Simulation summary

Task: estimate the DFT-r2SCAN result for rock-salt silver(I) bromide [Fm-3m] (at 3 GPa).
Answer: unit-cell edge length a 5.675 Å, ρ 6.823 g/cm³, average nearest-neighbour interatomic distance 2.838 Å, shortest Br–neighbor distance in the first coordination shell 2.838 Å, distance from Br to its farthest first-shell neighbor 2.838 Å and ΔV/V0 -5.484 %
Experiment gives AgBr (bromargyrite, Fm-3m) at ambient pressure a density of 6.4772 g/cm³ (X-ray). Experiment gives AgBr (sodium chloride structure, Fm-3m) at ambient pressure a = 5.77 Å (298 K).

Q: What does DFT-r2SCAN give for ThRh2 [P63/mmc] (at 4.5 GPa)?
A: The unit-cell edge length a is 4.667 Å, the unit cell dimension c is 5.860 Å, the ρ is 13.16 g/cm³, the average nearest-neighbour interatomic distance is 2.773 Å, the shortest Rh–neighbor distance in the first coordination shell is 2.694 Å and the distance from Rh to its farthest first-shell neighbor is 3.067 Å.
Experimentally, ThRh2 (P63/mmc) at ambient pressure has a = 4.629, c = 5.849 Å (diffraction).

Q: What does DFT-PBEsol give for monoclinic zirconium oxide (at 4 GPa)?
A: The unit-cell edge length a is 5.072 Å, the b-axis length is 5.216 Å, the unit cell dimension c is 5.208 Å, the ρ is 6.013 g/cm³, the average nearest-neighbour interatomic distance is 2.071 Å and the shortest O–neighbor distance in the first coordination shell is 2.041 Å.
Experiment gives ZrO2 (P21/c) a = 5.147, b = 5.205, c = 5.319 Å (powder XRD, on the paper's own axes). Experiment gives ZrO2 (baddeleyite, P21/c) at ambient pressure a density of 5.82 g/cm³ (mineral).

Task: estimate the DFT-PBEsol result for Zr3Al3C5 [P63/mmc] (-1.2% biaxial strain in the (11-20) plane).
Answer: unit-cell edge length a 3.310 Å, unit cell dimension c 27.14 Å, ρ 5.298 g/cm³, average nearest-neighbour interatomic distance 2.119 Å, shortest C–neighbor distance in the first coordination shell 1.919 Å and distance from C to its farthest first-shell neighbor 2.356 Å
When unstrained Zr3Al3C5 (P63/mmc) is measured, a = 3.347, c = 27.642 Å (powder, X-ray diffraction) and the density is 5.02 g/cm³ (ceramic).

Task: estimate the DFT-PBEsol result for SrC2N2Se2 [C2/c] (-2.4% uniaxial strain along [001]).
Answer: unit-cell edge length a 10.42 Å, b-axis length 6.734 Å, unit cell dimension c 7.920 Å, ρ 3.557 g/cm³, average nearest-neighbour interatomic distance 1.562 Å and shortest C–neighbor distance in the first coordination shell 1.188 Å

Task: estimate the DFT-PBE result for rock-salt InN [Fm-3m] (at 10 GPa).
Answer: unit-cell edge length a 4.612 Å, ρ 8.723 g/cm³, average nearest-neighbour interatomic distance 2.306 Å and ⟨dNN⟩ (In site, 6-fold coordination) 2.306 Å
When InN (P63mc) at ambient pressure is measured, the density is 6.88 g/cm³.

Q: What does DFT-PBEsol give for PbPtAs2 [R3m] (at 4 GPa)?
A: The unit-cell edge length a is 3.985 Å, the unit cell dimension c is 21.61 Å, the ρ is 9.255 g/cm³, the average nearest-neighbour interatomic distance is 2.459 Å and the ⟨dNN⟩ (Pt site, 4-fold coordination) is 2.388 Å.

Q: What does DFT-r2SCAN give for Cd2Mg2S3Te [Pmmm]?
A: The unit-cell edge length a is 3.902 Å, the b-axis length is 5.571 Å, the unit cell dimension c is 7.842 Å, the ρ is 4.844 g/cm³, the average nearest-neighbour interatomic distance is 2.703 Å and the shortest Cd–neighbor distance in the first coordination shell is 2.640 Å.

Task: estimate the DFT-PBEsol result for LiNbO3 [C2/m] (+0.8% uniaxial strain along [010]).
Answer: unit-cell edge length a 5.012 Å, b-axis length 9.701 Å, unit cell dimension c 5.046 Å, ρ 4.082 g/cm³, average nearest-neighbour interatomic distance 1.966 Å and shortest Li–neighbor distance in the first coordination shell 2.035 Å
Experiment gives unstrained LiNbO3 (R3c) a density of 4.65 g/cm³ (congruent composition).

Q: What does DFT-PBE give for Mn3Fe2Ni5 [P4/mmm] (+1.5% biaxial strain in the (001) plane)?
A: The unit-cell edge length a is 3.021 Å, the unit cell dimension c is 13.39 Å, the ρ is 7.743 g/cm³, the average nearest-neighbour interatomic distance is 2.512 Å, the shortest Ni–neighbor distance in the first coordination shell is 2.466 Å and the distance from Ni to its farthest first-shell neighbor is 3.021 Å.

Task: estimate the DFT-PBE result for Li2HgI4 [P-42m].
Answer: unit-cell edge length a 6.539 Å, unit cell dimension c 6.296 Å, ρ 4.454 g/cm³ and average nearest-neighbour interatomic distance 2.803 Å

Task: estimate the DFT-PBEsol result for TaZrCN [P3m1] (+2.4% uniaxial strain along [1-100]).
Answer: unit-cell edge length a 3.110 Å, unit cell dimension c 5.756 Å, ρ 10.44 g/cm³, average nearest-neighbour interatomic distance 2.255 Å, shortest N–neighbor distance in the first coordination shell 2.247 Å and distance from N to its farthest first-shell neighbor 2.344 Å

Q: What does DFT-PBE give for ordered Hf0.5Ti0.5O2 [Cm] (+1% uniaxial strain along [010])?
A: The unit-cell edge length a is 12.84 Å, the b-axis length is 3.934 Å, the unit cell dimension c is 6.800 Å, the ρ is 5.878 g/cm³, the average nearest-neighbour interatomic distance is 1.917 Å and the shortest O–neighbor distance in the first coordination shell is 1.739 Å.
Experimentally, unstrained Hf0.5Ti0.5O2 (Pbcn) has a density of 7.21 g/cm³.

Q: What does DFT-PBEsol give for bismuth chromite (BiCrO3) [R32]?
A: The unit-cell edge length a is 5.607 Å, the unit cell dimension c is 13.93 Å, the ρ is 8.117 g/cm³, the average nearest-neighbour interatomic distance is 2.068 Å, the shortest Bi–neighbor distance in the first coordination shell is 2.267 Å and the distance from Bi to its farthest first-shell neighbor is 2.472 Å.
Experimentally, BiCrO3 (perovskite, C2/c) has a density of 8.715 g/cm³ (from unit-cell volume).

Task: estimate the DFT-PBEsol result for SrReO3 [P63mc].
Answer: unit-cell edge length a 5.543 Å, unit cell dimension c 5.359 Å, ρ 7.495 g/cm³ and average nearest-neighbour interatomic distance 2.104 Å

Task: estimate the DFT-PBEsol result for mercuric sulfide (HgS) [P3121].
Answer: unit-cell edge length a 3.868 Å, unit cell dimension c 9.497 Å, ρ 9.417 g/cm³ and average nearest-neighbour interatomic distance 2.651 Å
As measured, it has a = 4.146, c = 9.497 Å (cinnabar) and a density of 8.1 g/cm³ (trigonal, red, 293 K).